DFT results

compound & space group & system & method & remark & result & experiment \\
\hline
gallium indium nitride (Ga2InN3) & R3, no. 146 & uniaxially strained by -0.8% along [0001] & DFT (PBEsol) & - & direction-averaged hole mass mh (harmonic mean) 0.291 m_e; strain energy Es 0.723 meV atom⁻¹; uniaxial stress σ (positive in tension) -2.167 GPa & - \\
zinc-blende indium antimonide & - & - & DFT (PBE) & - & mean atomic volume 36.2 Å^3/atom & volume 34.12 Å³/atom (diffraction) \\
RbAgGeF6 & P3m1, no. 156 & - & HSE06@PBE & - & computed band gap Eg 5.04 eV & - \\
vanadium chromium nitride (V4CrN5) & I4/m, no. 87 & - & DFT (LDA) & doubtful: it includes the strain energy of another functional's geometry & E_f -1.48 eV/atom & - \\